Calculated properties

TiGeO₄ in I4₁/a
functional: LDA
cell volume per atom: 9.2 Å³/atom

BiSc₂KO₆ in R3, at 8 GPa
functional: vdW-DF-cx
cell volume per atom: 12.8 Å³/atom

RbCsZnO2 in I4mm
functional: LDA
cell volume per atom: 23.4 Å³/atom

YSi₂TaO₈ in I4̄
functional: PBEsol
cell volume per atom: 9.9 Å³/atom

SnPbCl2I2 in P-1
functional: LDA
cell volume per atom: 32.3 Å³/atom

CuAgPd in P3m1
functional: SevenNet-l3i5 (machine-learned potential)
cell volume per atom: 15.1 Å³/atom

Al₃Cu in Pm3̄n
functional: PET-OMAD-S (machine-learned potential)
cell volume per atom: 15.0 Å³/atom

AgCd in I4₁/amd
functional: MS1
cell volume per atom: 18.5 Å³/atom
experiment: AgCd (Pm-3m): volume = 18.46 Å³/atom (diffraction)

AuNaCs₂O in P4/mmm
functional: MACE-MPA-0 (machine-learned potential)
cell volume per atom: 32.9 Å³/atom

CH3Cl in Cmc21
functional: r2SCAN+D3(BJ)
cell volume per atom: 11.4 Å³/atom

AuLu₃O₆ in P1̄
functional: PBEsol
cell volume per atom: 12.7 Å³/atom

PtZnF6 in R-3
functional: PET-OMat-S+D3(BJ) (machine-learned potential)
cell volume per atom: 12.6 Å³/atom
experiment: volume = 12.37 Å³/atom (diffraction)

CsAg2Cl3 in Immm
functional: PBEsol
cell volume per atom: 27.0 Å³/atom

CdZn3S4 in Amm2, +1.6% biaxial strain in the (001) plane
functional: PBEsol
cell volume per atom: 20.7 Å³/atom

TaSi in I4₁md
functional: HSE12s
cell volume per atom: 16.8 Å³/atom

MgCaO₂ in Pmmn, +0.8% biaxial strain in the (001) plane
functional: r2SCAN
cell volume per atom: 11.7 Å³/atom

SnMn₄Mg in F4̄3m
functional: r2SCAN
cell volume per atom: 13.1 Å³/atom

ZnHgCdTe₃ in P3m1
functional: PBEsol
cell volume per atom: 32.3 Å³/atom

zinc-blende BeSe, +0.8% biaxial strain in the (110) plane
functional: PBEsol
cell volume per atom: 17.1 Å³/atom

POCl in P4/nmm
functional: r2SCAN+D4
cell volume per atom: 14.5 Å³/atom

CdHgBeTe₃ in Imm2
functional: GAM
cell volume per atom: 33.4 Å³/atom

GaAlIn₂S₆ in P1
functional: PET-MAD-S 1.6 (machine-learned potential)
cell volume per atom: 24.1 Å³/atom

Sc₆O in P3̄1m, -4.5% uniaxial strain along [0001]
functional: r2SCAN+D3(BJ)-ATM
cell volume per atom: 20.2 Å³/atom

BiCuO2 in P63/mmc
functional: TM
cell volume per atom: 17.3 Å³/atom